Computed values

AlTaO4 in C2/m
functional: DFT-r2SCAN
remark: without LO-TO splitting
highest-frequency Γ mode without LO–TO splitting: 954 1/cm

Rb2Cd2SSe2 in C2/m, no. 12
functional: DFT-r2SCAN
total (electronic + ionic) dielectric constant: 11.7

Ru3TiAl2 intermetallic in P-3m1, no. 164
functional: SCAN
density of states within about 0.4 eV of the Fermi energy: 0.585 states/eV per atom

rubidium lanthanum bismuth telluride Rb2LaBiTe4 in P2/m, no. 10
functional: DFT-HSE06
atomic volume: 40.2 Å³/atom

CaTlSbBr5Cl in P1, no. 1
functional: ωB97X
computed E_gap: 7.45 eV

AgLaPt intermetallic in P4/nmm, no. 129
functional: MACE-MPA-0 (machine-learned potential)
E_f: -0.81 eV per atom

Na2ZnSnSTe3 in Cm, no. 8
functional: DFT-HSE06
remark: doubtful: it includes the strain energy of another functional's geometry
E_f: -0.65 eV per atom

AgSc2AsSe2 in I-4m2, no. 119
functional: r2SCAN+SOC
orientationally averaged effective hole mass (harmonic average): 1.010 m_0

AgSO4 (silver(II) sulfate) in P-1, no. 2, (010) biaxial strain, ε = -1.5%
functional: DFT-r2SCAN
lowest ω_opt(Γ) (< 0 if imaginary): 67.69 1/cm

diamond (carbon), uniaxially strained by -1% along [110]
functional: DFT-r2SCAN
remark: without LO-TO splitting
highest-frequency Γ mode without LO–TO splitting: 1349 1/cm
experiment: unstrained C (diamond, Fd-3m): highest zone-centre phonon 1332 cm⁻¹ (single crystal, T2g, Raman)

zirconium ruthenium silicide Zr2RuSi2 in Immm, no. 71, uniaxially strained by +1% along [001]
functional: DFT-HSE06
atomic volume: 16.6 Å³/atom

Al4InNPAs3 in Cm, no. 8
functional: DFT-r2SCAN
E_f: -0.62 eV per atom

AgMg3Zn2 intermetallic in Amm2, no. 38
functional: DFT-r2SCAN
atomic volume: 17.6 Å³/atom

Cu2CdGeSeTe3 in Cm, no. 8, (001) biaxial strain, ε = -0.75%
functional: HSE03+SOC
computed min. direct gap: 0.380 eV

CsCd2BO3BrCl in R3, no. 146
functional: DFT-PBEsol
elastic constant C13: 17.19 GPa
elastic constant C33: 22.30 GPa
elastic constant C44: 3.97 GPa
Poisson's ratio νH in the Hill approximation: 0.358
longitudinal sound velocity vl (polycrystalline): 3.129 km/s
transverse wave speed cT in a polycrystalline solid: 1.472 km/s

calcium magnesium rhodium germanide CaMgRh2Ge2 in P-3m1, no. 164
functional: DFT-PBEsol
E_f: -0.69 eV per atom

gallium aluminum phosphide Ga2Al3P5 in I-4m2, no. 119, pressurized to 3 GPa
functional: DFT (LDA)
lowest ω_opt(Γ) (< 0 if imaginary): 85.09 1/cm

Na4OCl2 in I4/mmm, no. 139
functional: SevenNet-l3i5 (machine-learned potential)
elastic constant C44: 13.04 GPa
Poisson's ratio νH in the Hill approximation: 0.260
longitudinal sound velocity vl (polycrystalline): 4.785 km/s
transverse wave speed cT in a polycrystalline solid: 2.724 km/s
θD from elastic constants: 328.9 K

Au5Cu intermetallic in P4/mmm, no. 123
functional: EAM (force field)
atomic volume: 16.1 Å³/atom

cadmium zirconium oxide Cd2ZrO4 in Imma, no. 74
functional: DFT-r2SCAN
remark: without LO-TO splitting
highest-frequency Γ mode without LO–TO splitting: 633 1/cm

ZnIn2S2Se2 in C2, no. 5
functional: TASK
orientationally averaged effective hole mass (harmonic average): 0.468 m_0

W3Ta intermetallic in Pmm2, no. 25
functional: SevenNet-0 (machine-learned potential)
E_f: -0.18 eV per atom

AuInSn2 intermetallic in P4mm, no. 99
functional: DFT-PBEsol
elastic constant C13: 55.61 GPa
elastic constant C33: 75.32 GPa
elastic constant C44: 2.06 GPa
direction-averaged ωp: 8.575 eV
basal-plane Drude plasma energy ħω_p: 8.971 eV
Drude plasma energy ħω_p along the c axis: 7.721 eV

VCo3Ga2 intermetallic in Cmmm, no. 65
functional: DFT-PBEsol
density of states within about 0.4 eV of the Fermi energy: 0.908 states/eV per atom
spin polarization near the Fermi level: 25.53 %
highest zone-center phonon frequency of the computed cell: 300.6 1/cm
largest local spin magnetic moment μ_spin: 0.603 μB

ZrSi (zirconium monosilicide) in F-43m, no. 216
functional: DFT (LDA)
atomic volume: 26.5 Å³/atom
experiment: ZrSi (Cmcm): volume 17.49 Å³/atom (diffraction)

Sr5MgSe4S2 in C2/m, no. 12
functional: r2SCAN+D4
orientationally averaged effective hole mass (harmonic average): 0.493 m_0

molybdenum cadmium indium fluoride MoCdInF6 in P312, no. 149
functional: PBEsol+SOC
largest local spin magnetic moment μ_spin: 2.520 μB
magnitude of the largest atomic orbital magnetic moment: 0.090 μB

cesium rubidium lead bromide Cs3RbPb4Br12 in Pm, no. 6
functional: DFT-PBEsol
average high-frequency dielectric constant: 4.100
long-wavelength index of refraction (isotropic average): 2.025

molybdenum cobalt boride MoCo2B2 in I4/mmm, no. 139
functional: DFT-PBEsol
atomic volume: 9.1 Å³/atom

Ge3Si in P-4m2, no. 115, uniaxially strained by +3% along [001]
functional: r2SCAN-L
atomic volume: 22.5 Å³/atom

MgSiP2 (magnesium silicon phosphide) in Cm, no. 8
functional: PET-OMAD-S+D3(BJ) (machine-learned potential)
atomic volume: 20.2 Å³/atom
experiment: MgSiP2 (I-42d): volume 20.65 Å³/atom (diffraction)

Mg4Mn4Si3Ge in I4mm, no. 107, uniaxially strained by +0.5% along [110]
functional: DFT-PBEsol
remark: not the ground state; without LO-TO splitting
highest-frequency Γ mode without LO–TO splitting: 377 1/cm